First-principles data

B2 VRu
functional: DFT (r2SCAN)
V/N: 13 A^3/atom
measured: volume 13.50 Å³/atom (diffraction)

AgHgSbS₃ (#9)
functional: DFT (r2SCAN)
V/N: 24 A^3/atom